## Hf3NbO8 (P-4m2)
GGA-PBE results
atomic volume: 11.2 Å³/atom

## CsYAl8 (C2/m)
DFT-LDA results
atomic volume: 21.3 Å³/atom

## B2 AlPt (Pm-3m, No. 221)
r2SCAN meta-GGA results
atomic volume: 14.4 Å³/atom

## Pb3Si5 (Pmm2)
r2SCAN meta-GGA results
atomic volume: 26.9 Å³/atom

## Y2O3 (R-3c), +1.5% biaxial strain in the (0001) plane
GGA-PBE results
atomic volume: 15.0 Å³/atom
experimental value: unstrained Y2O3 (Ia-3): volume 14.90 Å³/atom (295 K, diffraction)

## hexagonal BiAgSr (P63/mmc, No. 194)
GGA-PBE results
atomic volume: 30.9 Å³/atom
experimental value: volume 29.10 Å³/atom (diffraction)

## Be2Cr (Fd-3m), at 9 GPa
SevenNet-l3i5 (machine-learned potential) results
atomic volume: 8.4 Å³/atom

## cubic InAs (F-43m, No. 216), under 3 GPa
GFN1-xTB (tight binding) results
atomic volume: 26.8 Å³/atom
experimental value: InAs (F-43m) at ambient pressure: volume 27.79 Å³/atom (diffraction)

## rhombohedral Nb2Hf3N5 (R-3m, No. 166), under 6 GPa
PET-OMAD-S (machine-learned potential) results
atomic volume: 10.8 Å³/atom

## Zn2MnSi (Fm-3m), at 12 GPa
DFT-LDA results
remark: doubtful
atomic volume: 12.0 Å³/atom

## tetragonal InAgPt2 (P4/mmm, No. 123)
MACE-MPA-0 (machine-learned potential) results
atomic volume: 17.1 Å³/atom

## In2Ga2SbAs2P (Pmm2)
GGA-PBE results
atomic volume: 27.3 Å³/atom

## MoMnNi2 (P4/mmm)
SevenNet-0 (machine-learned potential) results
remark: not the ground state; doubtful: it relaxed to a cell whose proportions differ from the given one's by over 8%
atomic volume: 12.7 Å³/atom

## monoclinic WHfGe2Si2 (C2, No. 5)
GGA-PBEsol results
atomic volume: 15.3 Å³/atom

## InAl2N3 (Cm), +2.4% biaxial strain in the (010) plane
MACE-MPA-0 (machine-learned potential) results
atomic volume: 12.6 Å³/atom

## rock-salt ScS, +1.5% biaxial strain parallel to (111)
PET-OMat-S (machine-learned potential) results
atomic volume: 18.0 Å³/atom
experimental value: unstrained ScS (Fm-3m): volume 17.23 Å³/atom (diffraction)